## WMo2Si6, (001) film, about 10 Å thick ({100} on the underlying tetragonal axes), with Ta for the outermost Mo
PBEsol results
work function Φ: 4.92 eV

## Cu, (001) slab, ca. 14 Å thick
LDA results
calculated VBM–CBM gap: 0.00 eV

## CsLaNF in R3m, (11-20) surface, 7.7 Å film
PBE results
mean nearest-neighbor separation: 2.462 Å
slab thickness d between the centres of the outermost atoms: 7.231 Å
shortest interatomic distance: 2.184 Å

## PbO in P4/nmm, sheet, 3 layers
rVV10 results
cleavage energy: 0.46 J/m^2

## hexagonal PtMoTe$_{4}$ in P$\bar{6}$m2, #187, Pt$_\text{Te}^{0}$ (next to 3 Mo), 24-atom host supercell
rev-vdW-DF2 results
mean outward NN displacement Δr around the defect: -0.086 Å
maximum change in position of a host atom: 0.126 Å

## (110)-oriented GaSb surface, film 11.0 angstroms in thickness
PET-OMat-S+D3(BJ) (machine-learned potential) results
surface energy per unit area: 0.67 J/m^2

## (11$\bar{2}$0)-oriented rhombohedral GaAlO$_{3}$ surface in R3c, #161, film 4.9 angstroms in thickness
PBEsol+D3 results
ionization potential: 6.80 eV

## MgPbI4 in P-3m1, neutral Pb vacancy, 24-atom cell, from the pure elements
PBE+D3 results
remark: doubtful: it includes the strain energy of another functional's geometry
formation energy: 3.03 eV

## rhombohedral In$_{2}$S$_{3}$ in R$\bar{3}$m, #166, 2D form, thickness 1 layer
revPBE+D3 results
ionization potential: 6.73 eV

## rock-salt YS, V$_\text{Y}^{0}$, yttrium-rich, 32 atoms/cell
PBE results
formation energy: 1.08 eV

## hexagonal La$_{2}$SSe$_{2}$ in P$\bar{6}$m2, #187
PBE results
a: 4.638 Å
unit-cell parameter c: 9.444 Å

## monoclinic CsSrGa$_{4}$H$_{4}$ in P2/m, #10, V$_\text{H}^{0}$ (site 2 of 2), pure-element reservoirs, 40-atom supercell
AM05 results
remark: doubtful: it includes the strain energy of another functional's geometry
formation energy: 0.66 eV

## InGaAlP3 in P3m1, neutral P vacancy (next to 3 Al and 1 Ga), 24-atom cell, from the pure elements
PET-OMat-S (machine-learned potential) results
formation energy: 3.65 eV

## orthorhombic YScAl$_{2}$N$_{4}$ in Cmmm, #65
MACE-MPA-0 (machine-learned potential) results
enthalpy of formation: -1.22 eV/atom

## (11$\bar{2}$0)-oriented trigonal AlBNP surface in P3m1, #156, film 7.9 angstroms in thickness
PBEsol results
CBM depth below vacuum: 3.57 eV

## (100)-oriented orthorhombic HfSi$_{2}$ surface in Fddd, #70, film 6.3 angstroms in thickness
PBEsol results
density of states within about 0.2 eV of the Fermi energy: 0.560 states/eV per atom

## orthorhombic LiB$_{4}$Ge in Pmmm, #47, Zn$_\text{Li}$, substituted fraction x = 1/4
PBE results
a: 3.045 Å
b lattice parameter: 3.587 Å
unit-cell parameter c: 5.231 Å
⟨d$_{NN}$⟩ (dopant site, 12-fold coordination): 2.507 Å
atomic volume change ΔΩ/Ω$_{0}$: -0.135 %

## trigonal Cd$_{3}$Hg$_{3}$S$_{5}$Se in P3m1, #156, Bi$_\text{S}$ (site 1 of 5), 6.67% Bi substitution
PBEsol results
remark: doubtful: the moment doesn't fit the electron count, so bands are partly filled on this k-mesh
total spin moment m$_{s}$ of the cell: 0.559 Bohr magnetons
maximum site-projected spin moment: 0.119 Bohr magnetons

## (101)-oriented tetragonal MoNi surface in P4/mmm, #123, film 10.7 angstroms in thickness
PBEsol results
work function Φ: 4.98 eV

## W2MoS4Se2 in Cm, sheet, 1 layer
MACE-MPA-0+D3(BJ) (machine-learned potential) results
cleavage energy: 0.53 J/m^2

## LiOsO3 in R-3c, (11-20) surface, 7.6 Å film
PBE results
density of states within about 0.2 eV of the Fermi energy: 0.371 states/eV per atom

## spherocobaltite (CoCO$_{3}$)
HSE06 results
calculated electronic gap between occupied and empty levels: 4.441 eV
maximum site-projected spin moment: 2.661 Bohr magnetons

## In2TeSe, sheet
HSE03 results
calculated VBM–CBM gap: 1.89 eV

## (001)-oriented orthorhombic ThRu$_{2}$B$_{2}$ surface in Fddd, #70, film 5.0 angstroms in thickness
PBEsol results
work function Φ: 3.32 eV

## (11$\bar{2}$0)-oriented trigonal Ga$_{2}$NP surface in P3m1, #156, film 7.1 angstroms in thickness
PBE results
surface energy per unit area: 0.30 J/m^2

## KNbCl6 in P21
PBE+D3(BJ) results
a: 6.730 Å
b lattice parameter: 10.25 Å
unit-cell parameter c: 6.730 Å

## monoclinic Sn$_{2}$Sc$_{2}$Te$_{5}$ in Cm, #8
PBE results
average distance from Sn to its 6 nearest neighbors: 3.139 Å

## (001)-oriented tetragonal ScAg$_{2}$ surface in I4/mmm, #139, film 4.5 angstroms in thickness
PBE results
surface energy per unit area: 1.08 J/m^2

## tetragonal TaNbRu$_{2}$ in P4/mmm, #123
PBE results
remark: without LO-TO splitting
ω$_{max}$(Γ): 199 cm-1

## trigonal Ti$_{3}$Mo$_{3}$Al$_{2}$C$_{4}$ in P3m1, #156, Nb$_\text{Mo}$ (site 3 of 3), substituted fraction x = 1/12
PBE results
substitutional energy: -0.62 eV

## orthorhombic GaAl$_{3}$N$_{4}$ in Pmc2$_{1}$, #26
r²SCAN+rVV10 results
calculated widest band gap in the vicinity of the Fermi level: 3.925 eV
calculated electronic gap between occupied and empty levels: 3.925 eV
experimental value: Al0.75Ga0.25N (alloy, wurtzite, P63mc): band gap 5.25 eV (film, 300 K, deep-UV photoluminescence)

## (010)-oriented monoclinic Zr$_{2}$NbMoC$_{4}$ surface in C2/m, #12, film 6.4 angstroms in thickness
PBE results
surface energy per unit area: 2.78 J/m^2